Computed values

monoclinic SrBiO3 [C2/c], oxygen monovacancy (V_O), Wyckoff site 8f, x = 0.18, y = 0.03, z = 0.37, chemical potentials fixed by the decomposition phases by r2SCAN with HSE06 band edges (remark: further charges may be stable) => formation energy with the Fermi level at midgap 1.26 eV
monoclinic InGaZnO4 (IGZO) [P2/m], nitrogen at the oxygen position paired with a zinc-on-gallium antisite (N_O–Zn_Ga), ordered alloy structure by hybrid DFT (HSE06) (remark: the host may rearrange around N_O–Zn_Ga(+4); N_O–Zn_Ga(+4) may not be converged) => net spin moment at charge +4 0 μ_B
Pb0.933Ru0.067Te [Fm-3m], random alloy by r2SCAN+rVV10 => average volume per atom 33.1 Å^3/atom
Si (silicon), Ag_i migration, q = +1 by hybrid DFT (HSE06) => three-dimensional migration energy 0.41 eV
alpha-Y2TiO5, hydrogen in an interstitial position (H_i) by r2SCAN with HSE06 band edges => trap level E_t − E_v (+1/-1) 3.62 eV, trap depth E_c − E_t (+1/-1) 1.57 eV
CuAu-ordered Ga2AsP [P-4m2], (100) surface, ending in GaP over GaAs, from the bulk band edges by DFT (r2SCAN) => ionisation energy 5.28 eV
Y2ScN3 [P-3m1], Sc vacancy, in the growth that favours it most by r2SCAN with HSE06 band edges => formation energy with the Fermi level at midgap 6.40 eV
CaF2 [Fm-3m], La on Ca's site next to a vacancy of Ca by hybrid DFT (HSE06) (remark: the host may rearrange around La_Ca–v_Ca(+2); a lower state of La_Ca–v_Ca(+2) may be missing; the host may rearrange around La_Ca–v_Ca(+1)) => trap level E_t − E_v (+2/+1) 0.65 eV, trap depth E_c − E_t (+2/+1) 8.81 eV
hexagonal YZnGa(10-10) surface [P6_3/mmc], outermost layer a half-occupied layer of Y, subsurface ZnGa by DFT (r2SCAN) => out-of-plane displacement of outer yttrium atoms (positive away from the slab centre) -0.26 Å
orthorhombic HfO2 (hafnium oxide) [Pca2_1], lanthanum at the hafnium position paired with scandium at the hafnium position (La_Hf–Sc_Hf) by hybrid DFT (HSE06) (remark: the host may rearrange around La_Hf–Sc_Hf(+2); the host may rearrange around La_Hf(+2); the host may rearrange around Sc_Hf(+1)) => pairing energy for Fermi level at the host's own trapped hole's level (energy released on pairing) 0.82 eV
triclinic SrCo2(PO4)2(001) surface [P-1], outermost layer Co, subsurface O by r2SCAN+U => out-of-plane displacement of outer cobalt atoms (positive away from the slab centre) -0.28 Å
trigonal Na14Cd2O9 [P-3], cobalt at the cadmium position (Co_Cd) by hybrid DFT (HSE06) => trap level E_t − E_v (+2/+1) 0.13 eV, trap depth E_c − E_t (+2/+1) 2.75 eV, trap level E_t − E_v (+1/0) 1.71 eV, donor ionization energy (+1/0) 1.18 eV
trigonal Ba5V5O14(10-10) surface [P-3m1], outermost layer Ba2VO2, subsurface O, from the bulk band edges by DFT (r2SCAN) => ionisation energy 2.14 eV
La4Bi2S9 [Pnma], S vacancy, site 4c at 0.5 0.25 0.61 by r2SCAN+rVV10 with HSE06 band edges (remark: further charges may be stable) => photoluminescence linewidth at 300 K for recombination of a valence-band hole with the defect in charge state 0 0.38 eV
β-zinc metaphosphate(100) surface, outermost layer O, subsurface O, a half-occupied layer of O and P, from the bulk band edges by DFT (r2SCAN) => E_vac − E_CBM 5.00 eV
monoclinic Mg(NO3)2·2H2O [P2_1/c] by hybrid DFT (HSE06) => calculated monolayer bandgap E_g 5.64 eV
orthorhombic Y3Ir2Ge3 [Cmcm], neutral iridium monovacancy (V_Ir), under iridium-rich conditions by DFT (r2SCAN) => formation energy of the unrelaxed defect 2.18 eV, Δμ_tot 0.0 μ_B
In4Te3Se [P2/c], (121) surface, ending in In4Te3Se over In4Te3Se by r2SCAN+rVV10 => surface formation energy 0.39 J m⁻²
monoclinic Zr3Sn2Se8 [C2/m], selenium monovacancy (V_Se), on the 4i (0.38, 0, 0.56) site by hybrid DFT (HSE06) (remark: further charges may be stable) => trap level E_t − E_v (+2/+1) 0.90 eV, trap depth E_c − E_t (+2/+1) 0.00 eV, trap level E_t − E_v (+1/0) 0.90 eV, donor ionization energy (+1/0) 0.00 eV
orthorhombic CsSeCN (cesium selenocyanate) [Pnma], carbon monovacancy (V_C) by r2SCAN+rVV10 with HSE06 band edges => unpaired-electron count n_unp at a net charge of +1 1, unpaired-electron count n_unp at a net charge of 0 2, unpaired-electron count n_unp at a net charge of -1 1, unpaired-electron count n_unp at a net charge of -2 0.00
Ba4O3 [P-43m], C on O's site, in the growth that favours it most by r2SCAN+rVV10 with HSE06 band edges => formation energy with the Fermi level at midgap 2.26 eV
hexagonal ZnO (zinc oxide) [P6_3mc], (10-10) slab, outermost layer a half-occupied layer of ZnO, subsurface ZnO by DFT (r2SCAN) => workfunction 4.75 eV; vs experiment: ZnO (wurtzite, P63mc): work function 4.5 eV ((10-10) face, 100 K, photoelectron spectroscopy)
CuAlGeS4 [I-4], Cr on Cu's site by r2SCAN with HSE06 band edges (remark: further charges may be stable) => 300 K emission peak width (FWHM) for capture of a CBM electron by the +1 charge state 0.29 eV
trigonal LaInTeO6(0001) surface [P312], outermost layer a half-occupied layer of La, subsurface 3 O by DFT (r2SCAN) => energy of filled surface states above the top of the valence band 0.34 eV, directionally averaged tensile surface stress -1.5 N/m